First-principles data

HSE06 gives bismuth oxytelluride [I4/mmm] (-1.6% (110) biaxial strain) a lowest optical phonon at the zone centre (negative if imaginary) of 32.14 cm⁻¹.
r2SCAN predicts that FeZn [Pm-3m] (remark: without LO-TO splitting) has a highest zone-center phonon frequency of 249 cm-1.
r2SCAN+rVV10 gives W [Pm-3n] (+1.5% biaxial strain in the (001) plane) a volume of 16 Å³/atom. In the lab, unstrained W (Pm-3n) shows a volume of 16.42 Å³/atom (diffraction).
PBEsol gives NiGeF₆ [R-3] a volume of 12 Å³/atom.
r2SCAN gives ZnRu₂La₂ [Immm] a formation energy of -0.3 eV/atom.
r2SCAN predicts that CdZnSeTe [P3m1] has a lowest optical phonon at the zone centre (negative if imaginary) of 20.07 cm⁻¹.
HSE06 gives indium monoxide [I4/mmm] a volume of 18 Å³/atom.
SevenNet-0 (machine-learned potential) predicts that SnAg₂BaO₄ [I222] has a lowest optical phonon at the zone centre (negative if imaginary) of 44.94 cm⁻¹.
HSE12 gives Al₂GaAs₃ [I-4m2] (-2.4% (110) biaxial strain) a calculated smallest direct gap of 2.287 eV.
BEEF-vdW predicts that IrCoTi₂La [Cmcm] has a density of states within about 0.2 eV of the Fermi level of 0.989 states/eV per atom.
r2SCAN predicts that NbV3W2 [P3m1] has a density of states within about 0.4 eV of the Fermi level of 1.115 states/eV per atom, a highest zone-centre vibration of the computed cell of 287.4 cm⁻¹ and an energy of mixing from V2W and Nb2W in the P-3m1 structure of 33.55 meV/atom.
PET-MAD-S 1.6 (machine-learned potential) predicts that CsSnCl2Br [Cm] has a lowest optical phonon at the zone centre (negative if imaginary) of 13.02 cm⁻¹.
r2SCAN gives potassium peroxide [P-6m2] a volume of 18 Å³/atom. Experimentally, KO (Cmce) has a volume of 19.10 Å³/atom (diffraction).
BLYP predicts that Ga4Sn [C2/m] has a formation energy of 0.1 eV/atom.
LAK gives NiCu₃ [Pm-3m] a volume of 12 Å³/atom.
SG4 gives CdAl2SeTe3 [P1] a transverse speed of sound in a polycrystal of 1.840 km/s and an elastic Debye temperature of 196.4 K.